Calculated properties

When Al substituting for Zn in defect chalcopyrite zinc thiogallate (space group I-4) (1 in 5) is calculated with PBEsol+D3 (remark: doubtful: it includes the strain energy of another functional's geometry), the substitution energy is 0.99 eV.

We ran LDA on a neutral Mg vacancy defect in cubic Laves phase MgZn₂ (24-atom cell, Mg-rich) (remark: doubtful) and found that its formation energy is 1.72 eV.

When the (10-10) surface of AlN (aluminum nitride) (8.1 Å film) is calculated with SevenNet-0 (machine-learned potential), the surface energy is 2.06 J/m2.

When P substituting for Se (next to 3 W) in ordered W₀.₅Mo₀.₅Se₂ (space group P-6m2) (1 in 16) is calculated with PBE+D3(BJ), the calculated widest gap near the Fermi level is 0.393 eV and the calculated gap between filled and empty levels is 0.000 eV. Experimentally, W0.5Mo0.5Se2 (monolayer, P63/mmc) has an optical gap of 1.57 eV (monolayer, 300 K, photoluminescence).

When the (10-10) surface of MgYTl (space group P-62m) (6.5 Å film) is calculated with r2SCAN, the calculated band gap is 0.00 eV.

When the (110) surface of ZrSiO₄ (zirconium silicate) (space group I4₁/amd) (9.3 Å film) is calculated with PBEsol, the electron affinity is 3.38 eV.

When a neutral P vacancy defect (site 4 of 6) in beta-ruthenium tetraphosphide (30-atom cell, P-rich) is calculated with MACE-MPA-0 (machine-learned potential), the formation energy is 2.12 eV.

We ran PBE on the (110) ordered W₀.₅Mo₀.₅ surface (space group P4/mmm) (4.5 Å film) and found that its calculated band gap is 0.00 eV.

We ran r2SCAN on the (111) surface of Si (silicon) (15.7 Å film, hydrogen-capped) and found that its electron affinity is 3.80 eV.

We ran PBEsol on the neutral O interstitial in intermetallic TiRhCu₂Al₈ (space group P422) (24-atom cell, from the pure elements) and found that its formation energy is -4.05 eV.

When CuAu-ordered GaAs₀.₅P₀.₅ is calculated with r2SCAN, the shear modulus (Hill average) is 51.38 GPa, the Young's modulus (Hill average) is 127.5 GPa, the energy of mixing from GaAs and GaP in the F-43m structure is 7.192 meV/atom, the Poisson's ratio (Hill average) is 0.241, the longitudinal speed of sound in a polycrystal is 5.660 km/s and the transverse speed of sound in a polycrystal is 3.307 km/s.

When the (10-10) surface of palladium platinum telluride (Pd₃PtTe₄) (space group P-3m1) (3.6 Å film) is calculated with PBE, the work function is 4.61 eV.

We ran HSE06@PBE on a neutral Sb-on-Ga antisite defect in ordered Ga₀.₅Al₀.₅Sb (space group R3m) (28-atom cell) (remark: doubtful: the k-mesh, or the interpolation on it, may be too coarse) and found that its calculated widest gap near the Fermi level is 0.561 eV and its calculated gap between filled and empty levels is 0.561 eV.

When indium scandium gallium oxide (In₂ScGaO₆) (space group R3) is calculated with LDA, the electron effective mass is 0.27 m_e.

When a neutral Zr vacancy defect (site 1 of 2) in zirconium cobalt bismuth antimonide (Zr₄Co₄BiSb₃) (space group P-43m) (24-atom cell) is calculated with rSCAN (remark: doubtful: the moment doesn't fit the electron count, so bands are partly filled on this k-mesh), the net spin moment of the cell is 2.425 μB and the largest spin moment on one atom is 0.900 μB.

When TaNbAs₂O₁₀ (space group Pmc2₁) is calculated with PBE (remark: doubtful), the hole mass (harmonic mean over directions) is 2.342 m_e.

We ran PBEsol on the (001) alpha-tellurium dioxide surface (9.3 Å film) and found that its mean distance to the nearest neighbour is 1.881 Å, its distance between the film's outermost nuclei is 7.381 Å and its shortest distance between two atoms is 1.841 Å.

We ran PBE on a 2D slab of tantalum palladium selenide (Ta₂PdSe₆) (space group C2/m) (1 layer) and found that its work function is 5.10 eV.

When the (11-20) CuAl₂SiN₄ surface (space group P-6m2) (7.9 Å film) is calculated with PBEsol, the mean distance to the nearest neighbour is 1.819 Å, the distance between the film's outermost nuclei is 7.508 Å and the shortest distance between two atoms is 1.630 Å.

When ordered Si₁.₅Ge₀.₅C (space group P3m1) is calculated with PBEsol (remark: without LO-TO splitting), the highest zone-center phonon is 879 cm-1.

When intermetallic CaPd₅ (space group P6/mmm) is calculated with PBE, the volume is 18.4 Å³/atom. In experiments on it, the volume is 16.15 Å³/atom (diffraction).

When Br substituting for Te (next to 3 Ti) in TiMoSe₂Te₂ (space group P3m1) (1 in 8) is calculated with PET-OMat-S (machine-learned potential) (remark: doubtful: it includes the strain energy of another functional's geometry), the substitution energy is -1.13 eV.

We ran r2SCAN on In substituting for Ge (next to 1 Ge and 3 Sn) in SnGeSi (space group P3m1) (1 in 8) and found that its substitution energy is 0.59 eV.

We ran r2SCAN+D3(BJ) on a neutral In interstitial in In5P4Sb (space group Cm) (30-atom cell, from the pure elements) (remark: doubtful: it includes the strain energy of another functional's geometry) and found that its formation energy is 2.27 eV.